{"compound": "orthorhombic Ca3TiN3", "space_group": "Cmcm", "method": "PBEsol", "E_form [eV per atom]": -1.16}
{"compound": "rhombohedral Hf2Pb2C", "space_group": "R-3m", "method": "PET-MAD-S 1.6 (machine-learned potential)", "elastic stiffness c11 [GPa]": 161.3, "elastic stiffness c12 [GPa]": 61.32, "elastic stiffness c13 [GPa]": 32.24, "elastic stiffness c33 [GPa]": 27.96, "elastic stiffness c44 [GPa]": -9.96}
{"compound": "tetragonal Ta2PdSi2", "space_group": "P4/mbm", "system": "in the Hf2PdSi2 lattice", "method": "rev-vdW-DF2", "density of states within about 0.2 eV of the Fermi energy [states/eV per atom]": 0.638}
{"compound": "tetragonal CuPTe3", "space_group": "P42/mnm", "method": "PBEsol+D3", "computed band gap [eV]": 0.00}
{"compound": "4H hexagonal Ag", "system": "under +4.5% shear between [1-100] and [11-20]", "observed": "unstrained Ag (Fm-3m): band gap = 0 eV (a metal, no gap)", "method": "BEEF-vdW", "computed band gap [eV]": 0.00}
{"compound": "triclinic Zn3STe2", "space_group": "P1", "method": "r2SCAN", "cell volume per atom [Å3/atom]": 23.1}
{"compound": "Mg4Hg2STe5", "space_group": "P3m1", "system": "at 2 GPa", "method": "PBEsol", "cell volume per atom [Å3/atom]": 24.3}
{"compound": "orthorhombic YSc2Pb4", "space_group": "Immm", "method": "LDA", "remark": "doubtful: it includes the strain energy of another functional's geometry", "E_form [eV per atom]": -0.31}
{"compound": "tetragonal AgCu2AsSe4", "space_group": "P-42m", "method": "MS-B86bl", "remark": "doubtful: it relaxed to a cell whose proportions differ from the given one's by over 8%", "cell volume per atom [Å3/atom]": 21.8}
{"compound": "C4H8N10O8", "space_group": "P-1", "system": "-3% biaxial strain in the (001) plane", "method": "DD-r2SCANH", "computed smallest direct gap [eV]": 5.403}
{"compound": "ZrPtGe", "space_group": "Pnma", "system": "-1% biaxial strain in the (001) plane", "method": "PBEsol", "computed band gap [eV]": 0.00}
{"compound": "trigonal ScInSe2O8", "space_group": "P-3m1", "method": "PBEsol", "imaginary part of the refractive index at 193 nm": 0.936}
{"compound": "InCo4NiSe8", "space_group": "F-43m", "method": "PBEsol", "cell volume per atom [Å3/atom]": 18.0}
{"compound": "orthorhombic ordered Al0.6In0.4N", "space_group": "Immm", "method": "r2SCAN", "remark": "without LO-TO splitting", "maximum zone-center phonon frequency (no LO-TO splitting) [cm-1]": 748}
{"compound": "tetragonal ZrCu6Al", "space_group": "P4/mmm", "system": "in the ZrPt6Al lattice", "method": "MGGAC", "density of states within about 0.2 eV of the Fermi energy [states/eV per atom]": 0.543}
{"compound": "tetragonal CrFe2Ru", "space_group": "P4mm", "method": "BEEF-vdW", "remark": "not the ground state", "density of states within about 0.2 eV of the Fermi energy [states/eV per atom]": 1.155, "avg. Fermi velocity vF [10⁵ m/s]": 2.233, "near-EF spin polarization [%]": -3.71, "largest on-site spin moment [μ_B]": 2.567}